Simulation summary

| Formula | Space group | Functional | Remark | Result | experiment |
|---|---|---|---|---|---|
| BaMgCu2 | C2/m | HSE06 | - | near-Fermi-level density of states (DOS, window half-width ≈ 0.4 eV) 0.445 states/eV per atom | - |
| strontium silicide (SrSi2) | P-3m1 | vdW-DF-C09 | - | near-Fermi-level density of states (DOS, window half-width ≈ 0.4 eV) 0.229 states/eV per atom | - |
| Nb4PdIn intermetallic | P2/m | PBEsol | - | near-Fermi-level density of states (DOS, window half-width ≈ 0.4 eV) 0.711 states/eV per atom | - |
| Pt4S2SeOTe4 | Cm | rVV10 | - | near-Fermi-level density of states (DOS, window half-width ≈ 0.4 eV) 0.304 states/eV per atom; VRH shear modulus G 29.72 GPa; E_Hill 76.35 GPa; Γ-point frequency of the computational cell's topmost phonon branch 296.4 cm⁻¹; mixing energy relative to Pt2SSeTe2 and Pt2SOTe2 in the P3m1 structure 21.88 meV atom⁻¹; Poisson's ratio (Voigt–Reuss–Hill average) 0.284 | - |
| In4BiSb2Se | I-42m | rev-vdW-DF2 | - | near-Fermi-level density of states (DOS, window half-width ≈ 0.4 eV) 0.286 states/eV per atom | - |
| Ir3Ru | Imm2 | r²SCAN+SOC | - | near-Fermi-level density of states (DOS, window half-width ≈ 0.4 eV) 1.054 states/eV per atom | - |
| Fe6CoNi3 | Amm2 | LDA | - | near-Fermi-level density of states (DOS, window half-width ≈ 0.4 eV) 1.345 states/eV per atom; DOS spin polarization near EF 13.37 %; highest spin moment of any atom 2.238 μ_B | - |
| Ta6Cr2FeCo3 intermetallic | Immm | r2SCAN | - | near-Fermi-level density of states (DOS, window half-width ≈ 0.4 eV) 0.588 states/eV per atom; DOS spin polarization near EF 54.15 %; highest spin moment of any atom 1.590 μ_B | - |
| Ca4Sn6AlZn intermetallic | P1 | HISS | - | near-Fermi-level density of states (DOS, window half-width ≈ 0.4 eV) 0.362 states/eV per atom; mixing energy relative to Ca2Sn3Al and Ca2Sn3Zn in the Cm structure 0.786 meV atom⁻¹ | - |
| Zr6NiInGa intermetallic | P-6 | r2SCAN | - | near-Fermi-level density of states (DOS, window half-width ≈ 0.4 eV) 1.063 states/eV per atom; Γ-point frequency of the computational cell's topmost phonon branch 214.7 cm⁻¹; mixing energy relative to Zr6NiIn2 and Zr6NiGa2 in the P-62m structure -0.771 meV atom⁻¹ | - |
| Co4Ni4As3P | I4mm | r2SCAN | doubtful: the average over energy may be far from the value at the Fermi level itself, and can even change the other way | near-Fermi-level density of states (DOS, window half-width ≈ 0.4 eV) 0.446 states/eV per atom | - |
| zinc vanadium oxide (ZnV2O4) | Fd-3m | r²SCAN+rVV10 | not the ground state | near-Fermi-level density of states (DOS, window half-width ≈ 0.4 eV) 0.507 states/eV per atom; DOS spin polarization near EF 99.60 %; highest spin moment of any atom 1.634 μ_B | ordered moment 0.65 μB (for V, in the slightly tetragonal phase below 51 K, at 1.8 K, by neutron diffraction, on a powder) |